Calculated properties

Compound & Space group & Case & experiment & Functional & Remark & Result \\
\hline
CdZn3S4 & P4mm & - & - & rev-vdW-DF2 & - & ρ 4.291 g/cm^3; average nearest-neighbor distance ⟨dNN⟩ 2.447 Å; length of lattice vector a 6.725 Å; lattice constant c 3.738 Å; mean distance d_avg of the 4 nearest atoms from the Zn site 2.394 Å \\
hexagonal VB2 & - & -1% biaxial strain in the (0001) plane & - & BLYP & without LO-TO splitting & highest-frequency Γ mode without LO–TO splitting 910 cm^-1 \\
MoSe2 & - & freestanding sheet, +3% biaxial strain in its plane & - & DFT-HSE06 & doubtful & workfunction 5.6 eV \\
MoSSe & P-6m2 & at 3 GPa & - & PBE+D3(BJ) & - & average volume per atom 18 Å³ per atom \\
LaBiAl2O6 & R32 & - & - & r²SCANh & - & computed minimum direct energy gap 3.984 eV \\
CdZn3SSe3 & R3m & -2% uniaxial strain along [1-100] & - & revTPSS & - & CBM effective mass 0.11 m₀ \\
cubic PbZrO3 & Pm-3m & - & PbZrO3 (Pbam): volume 14.25 Å³/atom (300 K, diffraction) & DFT-PBEsol & - & average volume per atom 14 Å³ per atom \\
2H-BaMnO3 & P6_3/mmc & spins ferromagnetic & BaMnO3 (P63/mmc): a = 5.699, c = 4.814 Å (diffraction); BaMnO3 (β, hexagonal, P63/mmc): density 6.07 g/cm³ (pycnometry) & DFT-PBE & - & length of lattice vector a 5.773 Å; lattice constant c 4.926 Å; ρ 5.612 g/cm^3; average nearest-neighbor distance ⟨dNN⟩ 2.117 Å \\
Pb2SnNb3O9 & P-3m1 & - & - & r²SCAN+rVV10 & - & DOS near EF (about ±0.4 eV) 0.357 states/eV per atom \\
VNbSi2 & R-3m & - & - & DFT-r2SCAN & - & ρ 5.325 g/cm^3; average nearest-neighbor distance ⟨dNN⟩ 2.470 Å; length of lattice vector a 3.617 Å; mean distance d_avg of the 6 nearest atoms from the V site 2.436 Å \\
WO3 & Pm-3m & on the lattice of ReO3 & unstrained WO3 (phase not stated): Debye temperature 380 K (1 to 55 K, calorimetric, heat capacity) & DFT-PBEsol & - & Hill-averaged Poisson ratio 0.294; polycrystalline longitudinal sound velocity 8.047 km/s; polycrystalline transverse sound velocity 4.347 km/s; θD from elastic constants 608.8 K \\
LaFe3Si2 & P6/mmm & - & - & SevenNet-l3i5 (machine-learned potential) & - & enthalpy of formation -0.5 eV atom⁻¹ \\
AlGe2TaO6 & P4/mmm & - & - & CHGNet 0.3.0 (machine-learned potential) & - & average volume per atom 12 Å³ per atom \\
In2O3 & Pnma & - & - & DFT-PBE & - & energy relative to the Pbcn phase 174.4 meV/atom \\
Ta2NbN3 & Pmc2_1 & +1% biaxial strain in the (100) plane & - & DFT-PBE & - & length of lattice vector a 2.910 Å; cell length b 9.153 Å; lattice constant c 5.287 Å; ρ 11.72 g/cm^3; average nearest-neighbor distance ⟨dNN⟩ 2.099 Å; shortest N nearest-neighbour distance 2.048 Å \\
PbGeCO & P3m1 & - & - & DFT-PBEsol & - & average volume per atom 16 Å³ per atom \\